Sr2SnZrO6 (space group Amm2) | PBE | average volume per atom 14.2 Å^3/atom
dhcp La | CHGNet 0.3.0 (machine-learned potential) | average volume per atom 37.7 Å^3/atom [measured: volume = 37.42 Å³/atom (diffraction)]
PbSi3C2Ge2 (space group Pm, No. 6) | PBE | average volume per atom 17.5 Å^3/atom
Mn2CuCoGe2 (space group P-6m2, No. 187), -0.8% uniaxial strain along [1-100] | MACE-MPA-0 (machine-learned potential) | average volume per atom 13.2 Å^3/atom
TiIr3O8 (space group C2/m), +2.4% uniaxial strain along [010] | SevenNet-l3i5 (machine-learned potential) | average volume per atom 11.0 Å^3/atom
SiGe (space group P63/mmc) | PBE | average volume per atom 18.4 Å^3/atom
MgCu4O5 (space group P63mc, No. 186) | PBEsol | average volume per atom 11.3 Å^3/atom
ordered Al0.5InGa0.5O3 (space group R3, No. 146) | SevenNet-l3i5 (machine-learned potential) | average volume per atom 11.0 Å^3/atom
Ti3Ru5RhAl3 (space group P4mm, No. 99), +3% uniaxial strain along [100] | PET-OMat-S (machine-learned potential) | average volume per atom 14.3 Å^3/atom
CaMnFeP2 (space group I-4m2, No. 119) | PET-OMat-S (machine-learned potential) | average volume per atom 14.7 Å^3/atom
cubic LaAlO3, +0.75% biaxial strain in the (001) plane | LDA | average volume per atom 10.6 Å^3/atom [measured: unstrained LaAlO3 (Pm-3m): volume = 11.11 Å³/atom (diffraction)]
SnSSe (space group P63mc, No. 186) | rev-vdW-DF2 | average volume per atom 24.2 Å^3/atom
PbS2O5 (space group P21/c) | PBE | average volume per atom 15.3 Å^3/atom
ZrTaSiN (space group R3m, No. 160) | MACE-MPA-0 (machine-learned potential) | average volume per atom 14.7 Å^3/atom
RbCa4AsO3 (space group P-6m2, No. 187), +0.8% uniaxial strain along [0001] | PET-OMat-S (machine-learned potential) | average volume per atom 25.2 Å^3/atom
Sn3Si4C5Ge2 (space group Cm, No. 8) | r2SCAN | average volume per atom 15.2 Å^3/atom